Calculated properties

## AlGa3Se2S2, sheet
DFT (PBEsol) results
remark: doubtful
CBM depth below vacuum: 3.78 eV

## ordered MoSe1.75S0.25, neutral selenium vacancy defect (site 1 of 3) in a sheet, 36-atom host supercell
DFT (PBE) results
remark: doubtful
CBM depth below vacuum: 4.23 eV

## GeI2, neutral iodine vacancy defect in a sheet, 36-atom host supercell
rSCAN results
CBM depth below vacuum: 4.36 eV

## (100) t-HfO2 surface, film 3.6 angstroms in thickness
WC results
CBM depth below vacuum: 2.34 eV
measured: HfO2 (phase not stated): electron affinity = 2.7 eV

## (11-20) MgZn2O3 surface (space group P3m1), film 9.8 angstroms in thickness
r2SCAN+D3(BJ)-ATM results
CBM depth below vacuum: 3.67 eV

## (010) ordered AlAs0.5P0.5 surface (space group Pmc21), film 6.8 angstroms in thickness
DFT (PBEsol) results
CBM depth below vacuum: 4.01 eV

## Pb4SSe2Te (space group Cm), sheet, 1 layer
rev-vdW-DF2 results
remark: doubtful
CBM depth below vacuum: 3.46 eV

## 2H-WS2 (space group P63/mmc), sheet, 3 layers
DFT-LDA results
CBM depth below vacuum: 4.24 eV
measured: WS2 (R3m): electron affinity = 3.62 eV (film, 1 layer, inverse photoemission with UPS)

## ordered In0.5Ga0.5S (space group P63mc), sheet, 4-layer stack
DFT-LDA results
remark: doubtful
CBM depth below vacuum: 5.87 eV

## BiInSe2Te (space group R3m), sheet, 3-layer stack
PBE+D3(BJ) results
remark: doubtful
CBM depth below vacuum: 4.83 eV

## LiBr, (001) film, thickness ≈ 14 Å, Ag substituted for the outermost Li
r2SCAN meta-GGA results
CBM depth below vacuum: 3.36 eV

## (010) GaAlAsP surface (space group Cm), film 5.9 angstroms in thickness
r2SCAN+D4 results
CBM depth below vacuum: 4.92 eV